When the (103) surface of SrPd2As2 (space group P4/mmm) is calculated with r²SCAN, the work function is 3.70 eV.

When MgSe5Zn4 (space group I-4m2, tetragonal) is calculated with HSE06, the calculated Eg (direct) is 2.65 eV and the calculated band gap in the presence of spin-orbit coupling is 2.51 eV.

When AlAs2In(10-11) (space group R3m, rhombohedral) is calculated with r²SCAN+rVV10, the surface energy per unit area is 0.99 J m⁻².

We ran r²SCAN+rVV10 on BiClHfS3 (space group Pnma, orthorhombic) and found that its ΔHf is -1.27 eV atom⁻¹.

When CCr2Ge (space group Pmmn, orthorhombic) is calculated with r²SCAN, the cell volume per atom is 12.0 Å^3/atom.

We ran r²SCAN on Hf8B16H (space group P3m1) and found that its ΔHf is -0.95 eV atom⁻¹.

When AsPRhSi(0 0 1) (space group P21, monoclinic) is calculated with r²SCAN, the IP is 5.17 eV.

We ran r²SCAN on ThCoGa (space group C2/m) and found that its magnetization M is 0.00 μ_B/atom.

We ran r²SCAN on Cd6Cs4S9 (space group P-1, triclinic) and found that its magnetization M is 0.00 μ_B/atom.

When CsThIr4Si4 (space group P4/mmm) is calculated with r²SCAN+rVV10, the bulk modulus B is 83 GPa.

When As2Nb3S2 (space group P63/mmc, hexagonal) is calculated with r²SCAN, the bulk modulus B is 59 GPa.

When MoN8Ti7(1 0 0) (space group Fm-3m, cubic) is calculated with r²SCAN, the r²SCAN ΔE_ads(H) is -0.51 eV, the r²SCAN ΔE_ads(N) is -0.62 eV and the r2SCAN-calculated ΔΔE_ads(H − N) is 0.11 eV.

We ran PET-MAD, on structures that it relaxed and DFT didn't on NiPt3W2(1 1 0) (space group Pmmn, orthorhombic) (remark: on (110), O next to W, H to Pt and W) and found that its ΔE‡(H2O* dissociation, MLIP//MLIP) is 0.49 eV and its energy of the H2O dissociation transition state, optimised and evaluated with a machine-learned interatomic potential is -0.45 eV.

When Tl9GaTi3O12 (space group P1) is calculated with derived from HSE06, and from the study of doping limits (r²SCAN, against HSE06's band edges), the width of the Fermi-level window between the doping limits is 0.58 eV.

When Ti2FeCo3Ga2 (space group Pn-3m) is calculated with r²SCAN, the shear modulus G is 109 GPa and the Young modulus is 267 GPa.

When CmHf6TaO16 (space group P1, triclinic) is calculated with r²SCAN, the ΔHf is -3.66 eV atom⁻¹.

When As2CdMgSe2Sr3 (space group P2/m, monoclinic) is calculated with r²SCAN+rVV10, the bulk modulus B is 51 GPa.

When Al3GaO6 (space group P21, monoclinic) is calculated with HSE06, the calculated band gap is 6.35 eV. As measured, Al3GaO6 (alloy, R-3c) has a band gap of 7.88 eV (film, XPS energy-loss onset).

We ran r²SCAN on Ag8As7GdO32SiSr7 (space group Cm, monoclinic) and found that its cell volume per atom is 14.6 Å^3/atom.

When Li2ZrN2 (space group P-3m1) is calculated with HSE06, the calculated band gap is 2.77 eV.

We ran r²SCAN on hexagonal InNi2(0001) (spin-unpolarized) and found that its surface energy per unit area is 1.17 J m⁻².

We ran r²SCAN on Cr2O6W(21-30) (space group P-31m, trigonal) and found that its surface energy per unit area is 1.65 J m⁻².

We ran r²SCAN on Hf2Zr2TiC3N2 (space group C2/m) and found that its ρλ is 13.3 10⁻¹⁶ Ω m², its ρ × λ (best axis) is 11.3 10⁻¹⁶ Ω m², its ρλ along the worst axis is 15.1 10⁻¹⁶ Ω m² and its net transport spin polarization along the majority-spin direction is 0.00 %.

When CaBiSbO6 (space group P312) is calculated with r²SCAN+rVV10, the ΔHf is -1.82 eV atom⁻¹.